First-principles data

We ran HSEsol on CsGdHgSe3 [#63] and found that its spin contribution to the Gd magnetic moment is 7.01 μB. When tolbachite (CuCl2) is calculated with rev-vdW-DF2, the spin contribution to the Cu magnetic moment is 0.46 μB. Experiment gives it an ordered moment of 0.5 μB (monoclinic layered, for Cu, 2 K, neutron powder diffraction). We ran HSEsol on CsTmZnTe3 [#63] (remark: 4f levels left out) and found that its calculated energy band gap is 2.01 eV. We ran DFT-LDA on Hf2SnC MAX phase [P63/mmc] and found that its ΔEf is -0.86 eV per atom. We ran revPBE+D3 on V2AlC MAX phase and found that its shear modulus (isotropic average) is 150 GPa, its orientation-averaged Young's modulus is 359 GPa, its aggregate Poisson's ratio is 0.196, its elastic constant C11 is 373 GPa, its elastic constant C12 is 89.0 GPa and its elastic constant C13 is 120 GPa. As measured, V2AlC (P63/mmc) has a shear modulus of 116 GPa, a Young's modulus of 277 GPa (polycrystal, sound velocity) and a Poisson's ratio of 0.2 (211 MAX phase). We ran PBE+D3 on V [#229] and found that its K0 is 199 GPa. In the lab, it shows a bulk modulus of 160 GPa (298 K). When Na3As-type Na3Sb is calculated with HSEsol, the a is 5.299 Å and the cell parameter along the c axis is 9.414 Å. In the lab, it shows a = 5.366 Å (Na3As type). We ran vdW-DF3-opt2 on hcp Tm (remark: 4f moments left out) and found that its magnetic moment is 0.00 μB per atom. Experimentally, it has a saturation moment per atom of 7.14 μB.